Simulation summary

intermetallic LaIr3 (R-3m) / vdW-DF-cx / N(E) within ~0.4 eV of EF: 0.893 states/eV per atom
tantalum niobium oxide TaNbO5 (Pmc2_1) / DFT-PBEsol / mean atomic volume: 17.3 Å^3/atom
Hf2TiS3Se3 (P3m1) / MACE-MPA-0+D3(BJ) (machine-learned potential) / minimum optical phonon frequency ω_min at the Γ point (imaginary modes negative): 16.13 cm^-1
lanthanum manganese tin oxide La3Mn5SnO14 (P321) / DFT-r2SCAN / total magnetic moment per atom: 0.87 μB per atom
intermetallic MgNbSc2 (Pmm2), at 8 GPa / SCAN (remark: doubtful: the average over energy may be far from the value at the Fermi level itself, and can even change the other way) / N(E) within ~0.2 eV of EF: 1.046 states/eV per atom
Al4SbAs2P (P-42m) / DFT-PBEsol / calculated lowest direct bandgap: 0.525 eV
titanium selenide TiSe2 (P4_2/nmc), at 8 GPa / DFT-PBE (remark: doubtful) / N(E) within ~0.2 eV of EF: 0.274 states/eV per atom
Mn2Ir5ZnP2 (Pbam) / DFT-PBE / largest local spin magnetic moment μ_spin: 3.870 μB
SnSi4C5 (I-4m2) / PET-OMAD-S (machine-learned potential) / formation energy from the elements: 0.00 eV/atom
VAsCl, sheet / DFT (LDA) / largest local spin magnetic moment μ_spin: 0.595 μB
scandium aluminum oxide ScAlO3 (R-3c), at 10 GPa / AM05 (remark: doubtful: the differences between the cells may be largely numerical noise or rounding) / hole effective mass mh* harmonically averaged over directions: 0.919 m_e
intermetallic LuMnHg2 (P4/mmm), +2% biaxial strain in the (100) plane / DFT-PBEsol / calculated band gap Eg: 0.00 eV
GaAlN2 (P3m1), +1% uniaxial strain along [11-20] / PET-MAD-S 1.6 (machine-learned potential) / mean atomic volume: 11.0 Å^3/atom
titanium sulfide TiS2 (P6_3/mmc) / rVV10 / calculated band gap Eg: 0.00 eV; vs experiment: TiS2 (1T, P-3m1): band gap = 0.17 eV
MnCoPd3Pt3 (Pmm2) / PW91 / N(E) within ~0.2 eV of EF: 1.118 states/eV per atom / degree of spin polarisation around EF: -31.94 % / largest local spin magnetic moment μ_spin: 3.901 μB
GeSe, sheet, +0.75% biaxial strain in its plane / DFT-PBE / minimum optical phonon frequency ω_min at the Γ point (imaginary modes negative): 74.23 cm^-1
VTiC2 (P-6m2) / MACE-MPA-0 (machine-learned potential) / formation energy from the elements: -0.64 eV/atom
Te2MoO9 (Cmmm) / PET-MAD-S 1.6 (machine-learned potential) / modulus of rigidity (Hill average): 113.3 GPa / Hill Young's modulus EH: 275.2 GPa
indium gallium antimonide In3GaSb4 (Cm) / PBEsol+D3 (remark: doubtful: it includes the strain energy of another functional's geometry) / formation energy from the elements: -0.08 eV/atom
Al5BN3P3 (Cm), at 12 GPa / DFT (LDA) / N(E) within ~0.4 eV of EF: 0.147 states/eV per atom
LiCaAlF6 (P-31c), +0.75% biaxial strain in the (0001) plane / HSE06@PBE / calculated band gap Eg: 10.10 eV; vs experiment: unstrained LiCaAlF6 (P-31c): optical gap = 11.07 eV (VUV absorption edge at 112 nm)
Li16Sb2N8O (R-3), at 6 GPa / PBE+D3 (remark: doubtful) / CBM effective mass: 0.48 m_e
NiAs-type PtBi, at 1.5 GPa / DFT-r2SCAN / N(E) within ~0.2 eV of EF: 0.431 states/eV per atom / average band velocity magnitude at EF: 9.475 10⁵ m/s
magnesium zinc oxide MgZn5O6 (P3m1), -1% biaxial strain in the (0001) plane / HSE06@PBE / calculated lowest direct bandgap: 2.803 eV
intermetallic AgAl (R-3m), started as CuPt type / PET-MAD-S 1.6 (machine-learned potential) / total-energy difference E − E_Cmmm: -56.44 meV/atom
Sr3GeSe4 (Pm-3m) / PET-MAD-S 1.6 (machine-learned potential) / mean atomic volume: 29.1 Å^3/atom
holmium chromium phosphide HoCrP2 (P4/nmm) / DFT-PBE / mean atomic volume: 16.7 Å^3/atom
Y2Si2O7 (P21/m) / DFT-PBEsol / hole effective mass mh* harmonically averaged over directions: 4.051 m_e
CuInCl4 (Cmmm), at 6 GPa / DFT-HSE06 / calculated band gap Eg: 1.29 eV
In2SeS (P3m1), P3m1 order with 17% unlike pairs / PBE+D3 (remark: doubtful: it includes the strain energy of another functional's geometry) / energy measured from that of the P-6m2 ordering with an unlike-pair fraction of 33%: -0.017 meV/atom
Ge2SiN4 (I-42d), +2% biaxial strain in the (001) plane, other dimensions held / HSE06@PBE / calculated lowest direct bandgap: 3.678 eV
zinc-blende GaN / revTPSS / mean atomic volume: 11.5 Å^3/atom; vs experiment: GaN (P63mc): volume = 11.52 Å³/atom (diffraction)